Calculated properties

| compound | symmetry | system | functional | formation energy [eV/atom] | measured |
|---|---|---|---|---|---|
| gamma2-Al₈Mn₅ | - | - | DFT-r2SCAN | -0.18 | formation enthalpy = -40.8 kcal/mol (298 K) |
| C₃La₂N₆ | C2/m, monoclinic | - | DFT-r2SCAN | -0.92 | C3La2N6 (phase not stated): formation enthalpy = -229 kcal/mol (298 K) |
| CaFe₂P₂ | I4/mmm, tetragonal | - | DFT-r2SCAN | -0.76 | - |
| GeTe₃Y | P2₁/m, monoclinic | - | DFT-r2SCAN | -0.76 | - |
| AgIn₂SbTe₂ | I-4m2, tetragonal | - | r2SCAN+rVV10 | -0.28 | - |
| Mg₄SSe₂Te | P-4m2, tetragonal | - | vdW-DF3-opt2 | -1.21 | - |
| CaMgP₂Se₆ | R3, rhombohedral | - | HSE06+D3 | -0.87 | - |
| Ag₂O₇S₂ | P-1, triclinic | - | DFT-r2SCAN | -1.08 | - |
| KC4O3N2H4Br | P21/c | - | DFT-r2SCAN | -0.76 | - |
| Cu₃O₄Si | I-42m, tetragonal | - | r2SCAN+U+rVV10 | -1.48 | - |
| B₄CrY | Pbam, orthorhombic | - | DFT-PBEsol | -0.72 | - |
| Ba₃Fe₃Ge₂NbO₁₄ | P321, trigonal | - | r2SCAN+U | -2.46 | - |
| stannite CuZn2GaSe4 | I-42m | - | r2SCAN+rVV10 | -0.69 | - |
| trirutile MgO₆Sb₂ | - | - | DFT-r2SCAN | -1.95 | formation enthalpy = -1733 kJ/mol, or -1.996 eV per atom (at 298 K, from the Gibbs energy and entropy) |
| AuSnTm | F-43m, cubic | - | DFT-r2SCAN | -0.96 | - |
| Cd₂MgSTe₂ | Imm2, orthorhombic | - | r2SCAN+rVV10 | -0.81 | - |
| Hf₂Te | P6₃/mmc, hexagonal | - | DFT-r2SCAN | -0.50 | - |
| BaIn₄Se₇ | Pmn2₁, orthorhombic | - | r2SCAN+rVV10 | -0.98 | - |
| Fe₄Ni | I4/m, tetragonal | - | DFT-r2SCAN | -0.05 | - |
| CHf₂₀Si₁₆ | C2, monoclinic | spin polarisation off | DFT-r2SCAN | -0.78 | - |
| Nb₂RuTa₃ | Imma, orthorhombic | - | DFT-r2SCAN | -0.21 | - |
| Fe₃NNi₂ | P4₁32, cubic | - | DFT-r2SCAN | -0.07 | - |
| Gd₂HfO₅ | Cmcm, orthorhombic | - | DFT-HSE06 | -3.58 | - |
| TeSeO4 | Ima2 | - | DFT-r2SCAN | -0.90 | - |
| Cu₂HgS₄Si | Pmn2₁, orthorhombic | - | DFT-r2SCAN | -0.49 | - |
| F₂KMg₂NaO₁₀Si₄ | C2/m, monoclinic | - | DFT-r2SCAN | -3.08 | - |
| O₄SnZn₂ | I-42d, tetragonal | - | r2SCAN+rVV10 | -1.64 | - |
| Ge₂Ni | I4/mcm, tetragonal | - | DFT-r2SCAN | 0.01 | - |
| MnO₈PdSr₄ | Cmmm, orthorhombic | - | DFT-r2SCAN | -2.40 | - |
| BaO₆PbSi₂ | Cmcm, orthorhombic | - | r2SCAN+rVV10 | -2.86 | - |
| AsBi₃Te₆ | R3m, rhombohedral | - | rev-vdW-DF2 | -0.15 | - |
| AlGeTc | I4mm, tetragonal | - | DFT-r2SCAN | -0.46 | - |